Tl4Si5O12 (C2/c): calculated and measured properties

Volume
- calculated, DFT-r2SCAN: 16.88 Å³/atom
- calculated, PBE0: 17.39 Å³/atom
- experiment: 16.57 Å³/atom (293 K, diffraction)